compound, space group, case, method, remark, result, measured
GaAlSb2, P-4m2, -, PBEsol, -, volume 29.0 Å³ per atom, -
NaFeAs, No. 129, -, PBE, -, density of states within about 0.2 eV of the Fermi level 0.506 states/eV per atom, -
ordered Ga0.5Al0.5P, No. 46, -, GFN1-xTB (tight binding), -, volume 21.9 Å³ per atom, -
Li2Lu, Fd-3m, -, SevenNet-l3i5 (machine-learned potential), -, bulk modulus 30 GPa, -
EuTiCo11, No. 44, -, PBE+U, -, largest spin moment on one atom 6.720 μB, -
GeSi2, P-3m1, -2% biaxial strain in the (0001) plane, SevenNet-0 (machine-learned potential), without LO-TO splitting, top optical phonon 402 cm⁻¹, -
YTaBr7Cl, No. 1, +2.4% biaxial strain in the (100) plane, PET-OMat-S+D3(BJ) (machine-learned potential), -, volume 33.2 Å³ per atom, -
FeNi2O3, No. 164, +1.6% biaxial strain in the (10-10) plane, SevenNet-l3i5 (machine-learned potential), not the ground state, "energy relative to the unstrained cell 4.562 meV/atom; mean in-plane stress, positive in tension 4.562 GPa", -
RuNi, No. 166, -, revTPSS, -, volume 12.0 Å³ per atom, -
Ti4IrAu3, No. 123, -, PBEsol, -, density 12.54 g/cm³; mean distance to the nearest neighbour 2.721 Å; lattice constant a 6.652 Å; lattice constant c 2.916 Å; mean distance from the Au site to its 14 nearest neighbours 2.967 Å, -
AgSbO3, Fd-3m, -, PBEsol, -, calculated band gap 0.15 eV, "band gap = 2.3 eV (powder, spectroscopic ellipsometry)"
Hg2WO4, No. 15, -, rev-vdW-DF2, -, hole mass (harmonic mean over directions) 0.581 m_e, -
Li2O, Fm-3m, -, rigid-ion Morse (force field), -, lowest optical phonon at the zone centre (negative if imaginary) 487.4 cm⁻¹, -
Ag3PO4, C2/c, "+2% biaxial strain in the (010) plane, other dimensions held", PBE, -, "hole mass (harmonic mean over directions) 1.511 m_e; energy relative to the unstrained cell 3.313 meV/atom; mean in-plane stress, positive in tension 2.037 GPa", -
ordered Hf0.4Zr0.4Ti0.2N, No. 71, "-3% biaxial strain in the (010) plane, other dimensions held", PBEsol, -, "density of states within about 0.2 eV of the Fermi level 0.302 states/eV per atom; energy relative to the unstrained cell 49.87 meV/atom; mean in-plane stress, positive in tension -25.70 GPa", -
La2CoIn5Ga5, No. 119, -, PBEsol, -, density of states within about 0.4 eV of the Fermi level 0.390 states/eV per atom, -
SnPtS3Se, No. 156, "+1.6% biaxial strain in the (0001) plane, other dimensions held", PBE+D3(BJ), -, calculated band gap 0.52 eV, -
Ta2InSnS4, No. 187, -, PET-MAD-S 1.6 (machine-learned potential), without LO-TO splitting, top optical phonon 384 cm⁻¹, -
ordered In0.25Ga0.25Al0.5N, No. 156, -, PBEsol, -, lattice constant a 3.222 Å; lattice constant c 21.13 Å; density 5.149 g/cm³; mean distance to the nearest neighbour 1.929 Å, -
Cd4ZnO5, R-3m, -0.8% biaxial strain in the (0001) plane, LDA, -, "energy relative to the unstrained cell 1.090 meV/atom; mean in-plane stress, positive in tension -1.835 GPa", -
WS3, No. 191, -, PBEsol, -, lattice constant a 9.027 Å; lattice constant c 4.637 Å; density 4.263 g/cm³; mean distance to the nearest neighbour 2.323 Å; shortest distance from S to its first shell of neighbours 2.318 Å; longest distance from S to its first shell of neighbours 2.328 Å, -
CdI2, -, two-dimensional structure, PBE, -, ionization potential 6.41 eV, -
Ni2CuSn, No. 25, -, MACE-MPA-0 (machine-learned potential), -, shear modulus (Hill average) 49.03 GPa; Young's modulus (Hill average) 131.9 GPa; Poisson's ratio (Hill average) 0.345; longitudinal speed of sound in a polycrystal 4.714 km/s; transverse speed of sound in a polycrystal 2.292 km/s; elastic Debye temperature 323.4 K, -
ordered WS0.75Se1.25, No. 156, -, PBE+D3(BJ), -, volume 18.9 Å³ per atom, -